First-principles data

* In2GaAl3N6 (Cm), +1.5% biaxial strain in the (001) plane: HSE06@PBE computed band gap 2.49 eV
* Al<sub>4</sub>TeSe<sub>2</sub>S, 2D sheet: DFT (LDA) hole mass (harmonic mean over directions) 0.245 m_e
* rutile niobium(IV) oxide (P4<sub>2</sub>/mnm, No. 136), pressurized to 4 GPa: WC computed band gap 0.00 eV [measured: NbO2 (I41/a) at ambient pressure: band gap 0.88 eV]
* GaAlNSb (Pc, No. 7): SCAN (remark: doubtful: it includes the strain energy of another functional's geometry) formation energy -0.33 eV per atom
* Ta<sub>2</sub>Zr<sub>2</sub>HfN<sub>5</sub> (R-3m, No. 166): PET-MAD-S 1.6 (machine-learned potential) bulk modulus 241 GPa
* Ni<sub>2</sub>PdRuSi<sub>4</sub> (Pm, No. 6), ε_[010] = +2.25%, uniaxial: PET-OMAD-S (machine-learned potential) energy relative to the unstrained cell 1.703 meV/atom, uniaxial stress, positive in tension 1.728 GPa
* Cd<sub>3</sub>S<sub>2</sub>Te (P-3m1, No. 164): DFT (PBE) (remark: without LO-TO splitting) highest zone-center phonon frequency 227 cm⁻¹
* Ga<sub>2</sub>PSb (P-4m2, No. 115): PBE0 computed smallest direct gap 1.574 eV
* TaAlCSi (R3m, No. 160): PET-OMat-S (machine-learned potential) lowest optical phonon at the zone centre (negative if imaginary) 154.2 cm⁻¹
* cadmium dichloride (CdCl<sub>2</sub>) (R-3m, No. 166), ε_[1-100] = -0.75%, uniaxial: PBE+D3(BJ) energy relative to the unstrained cell 0.253 meV/atom, uniaxial stress, positive in tension -0.321 GPa
* InTe (P63/mmc), +0.8% uniaxial strain along [11-20]: PBE+D3(BJ) (remark: without LO-TO splitting) highest zone-center phonon frequency 201 cm⁻¹
* CuLiO (Cmme, No. 67): DFT (PBE) formation energy -1.09 eV per atom [measured: CuLiO (I4/mmm): formation enthalpy -1.354 eV/atom (powder, 298 K, oxide melt drop solution calorimetry)]
* L12 AgCu<sub>3</sub> (Pm-3m, No. 221): DFT (PBEsol) volume 12.7 Å³ per atom
* α-silver orthovanadate, -2.25% isotropic strain within the (001) plane: r2SCAN+rVV10 mean electron effective mass 1.37 electron masses
* Ba2ZrSnO6 (P4/mmm), +3.6% biaxial strain in the (110) plane: DFT (PBEsol) volume 15.1 Å³ per atom
* AuSbF<sub>2</sub>Br<sub>2</sub> (P4mm, No. 99): PBE+D3 density of states within about 0.2 eV of the Fermi level 0.142 states/eV per atom
* NbCu<sub>3</sub>Se<sub>2</sub>S<sub>2</sub> (Cmm2, No. 35), -0.5% isotropic strain within the (001) plane: DFT (r2SCAN) computed smallest direct gap 2.094 eV
* Pt<sub>3</sub>Ta (Pmmn, No. 59), -2% isotropic strain within the (001) plane: DFT (r2SCAN) density of states within about 0.2 eV of the Fermi level 0.514 states/eV per atom, energy relative to the unstrained cell 19.27 meV/atom, mean in-plane stress, positive in tension -10.07 GPa
* silver plumbite (Ag<sub>2</sub>PbO<sub>2</sub>) (C2/c, No. 15): WC computed band gap 0.99 eV
* Al<sub>3</sub>Ga<sub>3</sub>P<sub>5</sub>As (Pmm2, No. 25): DFT (LDA) hole mass (harmonic mean over directions) 0.246 m_e
* SiSn (Imm2), -1.2% biaxial strain in the (001) plane: DFT (PBE) longest distance from Si to its first shell of neighbours 2.621 Å, strain normal to the (001) plane 0.982 %
* AgMn (Pm-3m, No. 221): RPBE (remark: not the ground state) volume 17.5 Å³ per atom
* PdCo (R-3m, No. 166), pressurized to 6 GPa: DFT (LDA) density of states within about 0.2 eV of the Fermi level 1.056 states/eV per atom, mean Fermi velocity 3.668 10⁵ m/s, spin polarisation near the Fermi level -72.74 %, largest spin moment on one atom 1.897 μB [measured: PdCo (alloy, Fm-3m) at ambient pressure: ordered moment 2 μB (for Co, neutron diffuse scattering)]
* Hf2TiSe3Te3, sheet, +0.5% biaxial strain in its plane: DFT (PBE) mean distance to the nearest neighbour 2.700 Å, height between the outermost atoms 3.525 Å, shortest distance from Se to its first shell of neighbours 2.585 Å, longest distance from Se to its first shell of neighbours 2.695 Å